DFT (PBE) predicts that TaNbO5 (space group P21/m) has a lattice parameter a of 3.957 angstrom, a lattice parameter b of 3.854 angstrom, a c-axis lattice parameter of 13.06 angstrom, a mass per unit volume of 5.902 g/cm^3, a mean distance to the closest neighbouring atom of 1.883 angstrom and an interaxial angle β in the conventional cell of 90.04 deg. DFT (PBE) predicts that Se substituting for Cl (site 3 of 4) in NaAgCl2 (space group P2/m) (1 in 12) has a lattice parameter a of 7.043 angstrom, a lattice parameter b of 3.922 angstrom, a c-axis lattice parameter of 9.914 angstrom, an average nearest-neighbor distance at the 6-coordinate dopant site of 2.765 angstrom and a change in average atomic volume of 1.196 %. DFT (PBEsol) predicts that alpha-quartz SiO2 (space group P3121) has a lattice parameter a of 4.948 angstrom, a c-axis lattice parameter of 5.441 angstrom, a mass per unit volume of 2.594 g/cm^3, a mean distance to the closest neighbouring atom of 1.621 angstrom and a minimum nearest-neighbour distance of 1.621 angstrom. When SiO2 (P3121) is measured, a = 4.913, c = 5.405 Å (alpha-quartz, powder XRD) and the density is 2.65 g/cm³ (α-quartz (low quartz)). DFT (PBEsol) predicts that MgCdTe₂ (space group P3m1, trigonal) has a lattice parameter a of 4.575 angstrom and a c-axis lattice parameter of 7.464 angstrom. DFT (PBEsol) gives Ge3Si (space group P-4m2) a lattice parameter a of 3.974 angstrom and a c-axis lattice parameter of 5.611 angstrom. DFT (PBEsol) gives O3-sodium cobalt oxide a lattice parameter a of 2.890 angstrom, a c-axis lattice parameter of 15.38 angstrom, a mass per unit volume of 5.100 g/cm^3, a mean distance to the closest neighbouring atom of 2.022 angstrom and an average distance from Co to its 6 nearest neighbors of 1.925 angstrom. As measured, NaCoO2 (R-3m) has a = 2.886, c = 15.587 Å (O3-type layered, 300 K, hexagonal setting, synchrotron powder XRD). DFT (r2SCAN) gives the point defect C(N) (site 3 of 6) in Zn₆WTeN₈ (space group Pm, monoclinic) (C doping level: 12.5%) a lattice parameter a of 5.401 angstrom, a lattice parameter b of 6.472 angstrom, a c-axis lattice parameter of 5.735 angstrom, an average nearest-neighbor distance at the 4-coordinate dopant site of 2.027 angstrom and a change in average atomic volume of 0.928 %. DFT (PBEsol) predicts that NiCoO₂ (space group R-3m, rhombohedral) has a lattice parameter a of 2.780 angstrom and a c-axis lattice parameter of 16.69 angstrom. DFT (r2SCAN) predicts that the point defect Si(Sb) (site 1 of 8) in GaAlSb₂ (space group Cm, monoclinic) (Si doping level: 12.5%) has a lattice parameter a of 14.29 angstrom, a lattice parameter b of 4.299 angstrom, a c-axis lattice parameter of 14.96 angstrom, an average nearest-neighbor distance at the 4-coordinate dopant site of 2.456 angstrom and a change in average atomic volume of -3.216 %. DFT (PBEsol) predicts that CsRbSnI₆ (space group F-43m, cubic) has a lattice parameter a of 11.51 angstrom, a mass per unit volume of 4.784 g/cm^3, a mean distance to the closest neighbouring atom of 3.136 angstrom and an average nearest-neighbor distance for iodine atoms of 2.869 angstrom. DFT (PBEsol) predicts that A-type scandium sesquioxide has a lattice parameter a of 3.355 angstrom, a c-axis lattice parameter of 5.544 angstrom, a mass per unit volume of 4.238 g/cm^3, a mean distance to the closest neighbouring atom of 2.092 angstrom and a minimum nearest-neighbour distance of 2.020 angstrom. Experimentally, Sc2O3 (cubic, Ia-3) has a density of 3.841 g/cm³ (theoretical density). DFT (PBE) gives luzonite-type InGa₃As₄ a lattice parameter a of 5.864 angstrom, a mass per unit volume of 5.135 g/cm^3, a mean distance to the closest neighbouring atom of 2.525 angstrom and an average distance from Ga to its 4 nearest neighbors of 2.510 angstrom. DFT (PBE) gives the point defect Sb(Sn) (3-fold site) in Ge₂Si₃C₃Sn₂ (space group R3m, rhombohedral) (1-in-8 replacement) a lattice parameter a of 3.641 angstrom, a c-axis lattice parameter of 45.11 angstrom, an average nearest-neighbor distance at the 3-coordinate dopant site of 2.227 angstrom and a change in average atomic volume of 0.535 %. DFT (r2SCAN) predicts that Hg₆SSe₂Te₃ (space group P3m1, trigonal) has a lattice parameter a of 4.488 angstrom and a c-axis lattice parameter of 21.99 angstrom. DFT (PBEsol) gives AuNiO₂ (space group P-4m2, tetragonal) a lattice parameter a of 2.918 angstrom and a c-axis lattice parameter of 11.08 angstrom. rev-vdW-DF2 predicts that WMoSe₂Te₂ (space group P-6m2, hexagonal) has a lattice parameter a of 3.418 angstrom and a c-axis lattice parameter of 13.55 angstrom.